Calculated properties

crystal  space group  case  measured  theory  remark  result
Na2WO4  Fd-3m, no. 227  +0.8% biaxial strain in the (001) plane  unstrained Na2WO4 (Fd-3m): volume 13.59 Å³/atom (298 K, diffraction)  DFT-PBE  -  mean atomic volume 14 Å^3/atom
InGaBP3  P3m1, no. 156  -  -  PET-OMAD-S (machine-learned potential)  -  bulk modulus B 85 GPa
cubic BaSnO3  Pm-3m, no. 221  -  smallest direct gap 3.1 eV (cubic perovskite, single crystal, optical transmission)  DFT (LDA)  -  calculated direct gap Eg,dir 0.938 eV
InGa2AlO6  R3, no. 146  -  -  DFT-PBEsol  doubtful  hole eff. mass (directional harmonic avg.) 1.504 m_0
Zn4InAlO7  P6_3/mmc, no. 194  -  -  DFT-PBE  -  electron band mass 0.22 m_0
LiCNi3  Pm-3m, no. 221  on the lattice of MgCNi3  -  DFT (LDA)  -  mean density of states in a window of roughly ±0.2 eV centred on EF 0.928 states/eV per atom; degree of spin polarisation around EF 14.32 %; largest single-site spin moment (m_max) 0.145 μ_B
W2Re2S3Se5  P3m1, no. 156  -  -  PBE+D3(BJ)  -  mean density of states in a window of roughly ±0.4 eV centred on EF 0.432 states/eV per atom
MnPtNi6  P4/mmm, no. 123  -  -  DFT-PBEsol  -  formation energy per atom -0.1 eV per atom
WN  P6_3mc, no. 186  -  -  DFT-PBE  -  mean density of states in a window of roughly ±0.2 eV centred on EF 0.688 states/eV per atom; average vF 3.956 10⁵ m/s
WS2  P6_3/mmc, no. 194  +4.5% biaxial strain in the (0001) plane, other dimensions held  unstrained WS2 (2H, P63/mmc): band gap 1.35 eV (single crystal, 300 K, indirect, optical absorption)  DFT-HSE06  -  calculated energy band gap 0.9 eV
zinc-blende GaAs  F-43m  -  hole mass 0.47 m_e  DFT-PBEsol  -  hole eff. mass (directional harmonic avg.) 0.065 m_0
KFeCr2O8  C2/m, no. 12  -2% biaxial strain in the (001) plane  -  DFT-PBE  -  mean atomic volume 16 Å^3/atom
BaAlSiH  P3m1, no. 156  -  -  HSE06@PBE  -  calculated energy band gap 1.1 eV
1T-HfS2  P-3m1  +2% uniaxial strain along [11-20]  -  PET-OMat-S+D3(BJ) (machine-learned potential)  -  elastic strain energy 3.432 meV per atom; uniaxial normal stress (compression negative) 2.529 GPa
Rh  Fm-3m, no. 225  -  melting point 2236 K (temperature on IPTS-68 scale)  DFT-PBEsol  -  mean density of states in a window of roughly ±0.2 eV centred on EF 1.282 states/eV per atom; average vF 6.204 10⁵ m/s; m.p. 2227 K
InGaN2  P3m1, no. 156  -  -  GFN1-xTB (tight binding)  -  softest optical mode frequency at q = 0 (negative if unstable) 78.72 cm^-1
Ni3Ag3Sn2  Pmm2  -  -  DFT (LDA)  -  mean atomic volume 15 Å^3/atom
PtPdSi  P-62m, no. 189  -  -  DFT-PBE  -  lattice parameter a 6.461 Å; c-axis lattice parameter 3.662 Å; calculated density 12.40 g/cm^3; mean distance to the closest neighbouring atom 2.458 Å; shortest Pd–neighbor distance in the first coordination shell 2.543 Å; maximum distance from Pd to its first-shell neighbors 2.900 Å
defect chalcopyrite HgAl2Se4  I-4, no. 82  -3% biaxial strain in the (110) plane  -  MACE-MPA-0 (machine-learned potential)  -  elastic strain energy 11.07 meV per atom; avg. in-plane stress (+ = tension) -2.199 GPa
Ni2HgGe  Fm-3m, no. 225  -  -  DFT-r2SCAN  -  calculated energy band gap 0.0 eV
NbMoSe2Te2  P-6m2, no. 187  at 1.5 GPa  -  DFT (LDA)  doubtful: the average over energy may be far from the value at the Fermi level itself, and can even change the other way  mean density of states in a window of roughly ±0.2 eV centred on EF 0.815 states/eV per atom
NbMoRuCo  Pmmm, no. 47  -0.5% biaxial strain in the (100) plane  -  DFT (LDA)  -  mean density of states in a window of roughly ±0.2 eV centred on EF 1.049 states/eV per atom; average vF 4.642 10⁵ m/s; elastic strain energy 0.606 meV per atom; avg. in-plane stress (+ = tension) -1.405 GPa
Ca2ZrHfO6  Fm-3m  on the lattice of Sr2ZrHfO6  -  DFT-r2SCAN  doubtful  hole eff. mass (directional harmonic avg.) 1.305 m_0
In4PSb3  P3m1, no. 156  -0.8% biaxial strain in the (0001) plane  -  DFT-PBEsol  -  mean density of states in a window of roughly ±0.2 eV centred on EF 0.054 states/eV per atom; elastic strain energy 1.260 meV per atom; avg. in-plane stress (+ = tension) -0.789 GPa